Computed values

1. Fe2CoRhAl4 (R-3m): GGA-PBEsol volume 11.8 Å³ per atom
2. Sn2GeO6 (Pbcn): r2SCAN+rVV10 volume 10.8 Å³ per atom
3. Co3B7O13I (R3c): r2SCAN+U volume 9.4 Å³ per atom [experiment: Co3B7O13I (F-43c): volume 9.25 Å³/atom (diffraction)]
4. YIrB (P21/c): r²SCAN volume 16.7 Å³ per atom
5. TbSn3Bi5 (P4/nmm): r2SCAN+rVV10 volume 31.9 Å³ per atom
6. PtSi2O6 (P-1): r2SCAN+rVV10 volume 13.2 Å³ per atom
7. K4Ag4BrF15 (Cm): r²SCAN volume 17.4 Å³ per atom
8. Mn7B3 (P63mc): r²SCAN volume 10.5 Å³ per atom